- Mg2 O1 S1 (space group Cmmm): PET-OMAD-S+D3(BJ) (machine-learned potential) atomic volume 16.8 A^3/atom
- Sr2HfO4 (space group Pbam), +1.5% biaxial strain in the (001) plane: DFT (PBEsol) (remark: without LO-TO splitting) ω_max(Γ) 615 cm⁻¹
- Cu1 In1 Pd2 (space group Fm-3m): HSE06 hybrid DFT atomic volume 15.5 A^3/atom
- Bi1 F5 O1 Tl2 (space group I4mm): HSE06 hybrid DFT formation energy per atom -1.67 eV/atom
- O5 Pb1 Ti2 (space group C2): r2SCAN meta-GGA atomic volume 12.4 A^3/atom
- 4Hb-tantalum(IV) sulfide, biaxial ε∥ = -1%, (0001) plane: rVV10 atomic volume 19.4 A^3/atom; vs measured: unstrained TaS2 (Fmm2): volume 35.06 Å³/atom (diffraction)
- Al2 Ge1 S1 (space group I-42d): HSE06 hybrid DFT computed minimum direct band gap 2.129 eV, mh* (harmonic average over directions) 0.537 m0
- Au1 Ba4 Cu1 Mg2 Sn4 (space group Imm2): HSE12s density of electronic states g(E) within roughly 0.4 eV on either side of the Fermi level 0.661 states/eV per atom
- Al3 Ni1 Pt2 (space group R3m), biaxial ε∥ = +1%, (11-20) plane: mBEEF computed electronic band gap 0.00 eV
- Fe1 Ga1 Si1 (space group F-43m): DFT (PBEsol) formation energy per atom -0.14 eV/atom
- Ag1 Te1 Tl1 (space group P-6m2): PET-MAD-S 1.6 (machine-learned potential) formation energy per atom -0.25 eV/atom; vs measured: Ag1 Te1 Tl1 (Pnma): formation enthalpy -64 kJ/mol (at 298 K, by electromotive force measurements)
- C1 Y3 (space group R-3c): DFT (PBEsol) atomic volume 23.9 A^3/atom
- Re1 Se1 Te1 (space group Pm): PET-MAD-S 1.6 (machine-learned potential) (remark: doubtful: it includes the strain energy of another functional's geometry) formation energy per atom -0.05 eV/atom
- sodium tetraselenoantimonate (space group I-42m): PET-OMAD-S (machine-learned potential) atomic volume 32.7 A^3/atom; vs measured: Na3SbSe4 (I-43m): volume 26.38 Å³/atom (diffraction)
- beta-gold monoselenide, +0.5% [001] uniaxial strain: rVV10 wavenumber of the lowest-lying optical phonon at the Brillouin zone centre (negative if imaginary) 52.83 cm⁻¹
- Br6 Mg1 Th1 (space group P-31m): SevenNet-l3i5+D3(BJ) (machine-learned potential) formation energy per atom -1.83 eV/atom
- magnesium orthovanadate (space group Cmce), biaxial ε∥ = +1%, (001) plane: DFT (PBEsol) atomic volume 11.2 A^3/atom
- Cl6 K2 Si1 (space group Fm-3m): HSE06 hybrid DFT computed minimum direct band gap 4.625 eV
- HgCd3S2Se2 (space group R3m): PET-OMAD-S (machine-learned potential) wavenumber of the lowest-lying optical phonon at the Brillouin zone centre (negative if imaginary) 22.01 cm⁻¹
- Hf4BN3 (space group Pm-3m): LAK atomic volume 12.3 A^3/atom
- FeSi2 (space group Fm-3m), +1% biaxial strain in the (111) plane: MACE-MPA-0 (machine-learned potential) (remark: without LO-TO splitting) ω_max(Γ) 271 cm⁻¹
- Cd2 Hg1 Se6 Zn3 (space group P3m1): DFT (PBEsol) formation energy per atom -0.53 eV/atom
- ordered Sn0.5Si0.5O2 (space group Cmmm), +2% [001] uniaxial strain: RS-DDH computed minimum direct band gap 4.670 eV
- As2 Ba1 Ga2 (space group R-3m): MS0 (remark: doubtful: it includes the strain energy of another functional's geometry) formation energy per atom -0.65 eV/atom